Within HSE06 hybrid DFT, monoclinic ordered Sc₃As₂Te₀.₅S₀.₅ (space group C2/m) (+2% uniaxial strain along [001]) is found to have an electronic density of states near the Fermi level (within about 0.4 eV) of 0.287 states/eV per atom.

trigonal In₃N₂Sb (space group P31m) (+2% uniaxial strain along [0001]) was studied in GGA-PBEsol, where its electronic density of states near the Fermi level (within about 0.4 eV) equals 0.238 states/eV per atom, its elastic strain energy equals 2.734 meV atom⁻¹ and its uniaxial tensile stress (negative in compression) equals 2.187 GPa.

Within HSE06+D3(BJ), triclinic C₄N₅S₃ (space group P1̄) is found to have an electronic density of states near the Fermi level (within about 0.4 eV) of 0.152 states/eV per atom.

Within r2SCAN meta-GGA, Zr3Ni4Si3Ge (space group Imm2) (-3% biaxial strain in the (001) plane) is found to have an electronic density of states near the Fermi level (within about 0.4 eV) of 0.364 states/eV per atom, an elastic strain energy of 31.00 meV atom⁻¹ and a mean in-plane stress (negative in compression) of -12.13 GPa.

Fe7Ru3PdNi3 (space group P4mm) was studied in r2SCAN meta-GGA (remark: doubtful), where its electronic density of states near the Fermi level (within about 0.4 eV) equals 0.878 states/eV per atom, its spin polarization ratio near the Fermi energy equals -29.25 % and its maximum atom-resolved spin moment equals 3.106 μ_B.

Experiment gives YCo3 (R-3m) an ordered moment of 0.55 μB (single crystal, for Co, polarised neutron diffraction). rhombohedral YCo₃ (space group R3̄m) was studied in GGA-PBEsol, where its electronic density of states near the Fermi level (within about 0.4 eV) equals 1.336 states/eV per atom, its spin polarization ratio near the Fermi energy equals -55.73 % and its maximum atom-resolved spin moment equals 1.450 μ_B.

Within MS-PBEl, orthorhombic Ni₃Ag₅ (space group Cmmm) (spins ferromagnetic) is found to have an electronic density of states near the Fermi level (within about 0.4 eV) of 0.882 states/eV per atom and a maximum atom-resolved spin moment of 0.552 μ_B.

Within DFT-LDA, rhombohedral Sb₄S₃ (space group R3̄m) (-1% biaxial strain in the (0001) plane) is found to have an electronic density of states near the Fermi level (within about 0.4 eV) of 0.115 states/eV per atom.

tetragonal VCrFe₄Pt₁₈ (space group I4/mmm) was studied in GGA-PBEsol (remark: not the ground state), where its electronic density of states near the Fermi level (within about 0.4 eV) equals 1.114 states/eV per atom, its spin polarization ratio near the Fermi energy equals -13.64 % and its maximum atom-resolved spin moment equals 3.338 μ_B.

tetragonal WCr₂PtC (space group P4/mmm) was studied in AM05, where its electronic density of states near the Fermi level (within about 0.4 eV) equals 0.966 states/eV per atom and its maximum atom-resolved spin moment equals 1.078 μ_B.

Within AM05, tetragonal Zr₄Ti₄ZnAg₃ (space group I4mm) is found to have an electronic density of states near the Fermi level (within about 0.4 eV) of 0.939 states/eV per atom.

La4AsSe7 (space group P-4m2) was studied in SG4, where its electronic density of states near the Fermi level (within about 0.4 eV) equals 0.176 states/eV per atom.

trigonal Ga₃B₂SbN₃As₃ (space group P31m) was studied in GGA-PBEsol, where its electronic density of states near the Fermi level (within about 0.4 eV) equals 0.206 states/eV per atom.

rhombohedral ordered SnTe₀.₂₅S₁.₇₅ (space group R3m) was studied in rev-vdW-DF2, where its electronic density of states near the Fermi level (within about 0.4 eV) equals 0.356 states/eV per atom.

Cu4PbSiS4Se2 (space group Cm) (-1.2% biaxial strain in the (001) plane) was studied in r2SCAN meta-GGA, where its electronic density of states near the Fermi level (within about 0.4 eV) equals 0.315 states/eV per atom, its elastic strain energy equals 2.073 meV atom⁻¹ and its mean in-plane stress (negative in compression) equals -1.390 GPa.

PdSn3P4 (space group Fmm2) was studied in r2SCAN meta-GGA, where its electronic density of states near the Fermi level (within about 0.4 eV) equals 0.110 states/eV per atom.

trigonal PtSn₂Nb₂S₁₀ (space group P3̄m1) was studied in r²SCAN+D3(BJ), where its electronic density of states near the Fermi level (within about 0.4 eV) equals 0.258 states/eV per atom.

Within r2SCAN meta-GGA, orthorhombic ordered SrMg₀.₂₅Zn₀.₇₅Ge (space group Imm2) is found to have an electronic density of states near the Fermi level (within about 0.4 eV) of 0.199 states/eV per atom.

Within HISS, orthorhombic LaY₂O₄ (space group Cmcm) (-0.75% biaxial strain in the (001) plane) (remark: doubtful: the average over energy may be far from the value at the Fermi level itself, and can even change the other way) is found to have an electronic density of states near the Fermi level (within about 0.4 eV) of 0.119 states/eV per atom.

Within r2SCAN meta-GGA, trigonal Cu₂SnBi (space group P3̄m1) (P-3m1 order with 25% unlike pairs) is found to have an electronic density of states near the Fermi level (within about 0.4 eV) of 0.363 states/eV per atom.

Zr4VMo5Ir2 (space group Amm2) (+3.6% shear strain between [100] and [001]) was studied in vdW-DF-cx, where its electronic density of states near the Fermi level (within about 0.4 eV) equals 0.841 states/eV per atom.

Within r2SCAN meta-GGA, rhombohedral MnRu₂Li (space group R3̄m) (at 12 GPa) is found to have an electronic density of states near the Fermi level (within about 0.4 eV) of 0.885 states/eV per atom and a maximum atom-resolved spin moment of 2.122 μ_B.

Within GGA-PBEsol, monoclinic Pd₂Pt₇AuAg (space group Cm) (+1% biaxial strain in the (010) plane, other dimensions held) is found to have an electronic density of states near the Fermi level (within about 0.4 eV) of 1.322 states/eV per atom, an elastic strain energy of 4.659 meV atom⁻¹ and a mean in-plane stress (negative in compression) of 4.686 GPa.

Hf2CrSi2 (space group C2/m) (spins ferromagnetic) was studied in DFT-LDA, where its electronic density of states near the Fermi level (within about 0.4 eV) equals 0.736 states/eV per atom, its spin polarization ratio near the Fermi energy equals 4.30 % and its maximum atom-resolved spin moment equals 0.763 μ_B.